Calculated properties

Formula	Symmetry	Case	Functional	Remark	Bulk modulus [GPa]	experiment
NbVAl	Imma	-	PBEsol	-	170	-
V4GePN2	P-6m2, hexagonal	-	PET-OMat-S (machine-learned potential)	-	188	-
LuCo2BGe	I4mm, tetragonal	-	PBEsol	-	165	-
Ca2TiGeO6	Fm-3m, cubic	-	PBEsol	-	193	-
Ca2Mg3Cu	R-3m, rhombohedral	-	PBEsol	-	36	-
YPSe4	P-1	-	MACE-MPA-0+D3(BJ) (machine-learned potential)	-	22	-
YIn2Al	P4/mmm, tetragonal	-	vdW-DF2	-	44	-
Ti8Mo2NiPt	I4/mmm, tetragonal	-	EAM (force field)	doubtful: the cell is unstable against strain in DFT	139	-
Cu2HgSnSTe3	Cm, monoclinic	-	PBEsol	-	56	-
CsKSn2O3	C2, monoclinic	-	MACE-MPA-0+D3(BJ) (machine-learned potential)	-	20	-
In5NSb4	I-4, tetragonal	-	PBEsol	-	53	-
Na2GeN2	I4/mmm, tetragonal	-	PBEsol	-	40	-
Ba2Sr2Ti2Te3Se5	P1, triclinic	-	PET-OMat-S (machine-learned potential)	-	21	-
Cu2AgZn	P4/mmm	-	HSE03	-	106	-
KNaCdO2	C2/m, monoclinic	-	B3LYP	-	34	-
SrZn3O4	Pm-3m, cubic	-	rigid-ion Morse (force field)	-	116	-
InGaBi2	I-42d, tetragonal	-	PBEsol	-	39	-
AgCuGa2Te2S2	C2, monoclinic	-	PET-MAD-S 1.6+D3(BJ) (machine-learned potential)	-	59	-
ZrW2O8 (zirconium tungstate)	P-3m1, trigonal	-	PET-OMat-S+D3(BJ) (machine-learned potential)	doubtful: the cell is unstable against strain in DFT	38	ZrW2O8 (alpha, cubic, P213): bulk modulus = 75.5 GPa (single crystal, 300 K, pulse-echo ultrasound)
SrCaCl4	P4/nmm, tetragonal	2 + 2 superlattice	PBEsol	-	41	-
NbPdPt	I4mm, tetragonal	-	PBEsol	-	238	-
In2GaNSb2	P3m1, trigonal	-	PET-OMat-S (machine-learned potential)	-	46	-
MgYScHfO6	R3, rhombohedral	-	PBEsol	-	152	-
CoNiCuGa2	P3m1, trigonal	-	PBEsol	-	154	-
YInSe2	R-3m, rhombohedral	-	SOGGA	-	43	-
BaIrNiCu	R3m, rhombohedral	-	HSE06	-	84	-
Al4NP3	Cm	-	PBEsol	-	101	-
BaBO3	P1, triclinic	-	PBEsol	-	44	-
CsRbTe	F-43m, cubic	-	WC	-	13	-
MnAl5	P-62m, hexagonal	-	PET-OMat-S (machine-learned potential)	-	106	-
CaTa2O6	P4/mmm	-	PBEsol	-	211	-
MgCuZn3O5	Imm2	-	SevenNet-l3i5 (machine-learned potential)	-	122	-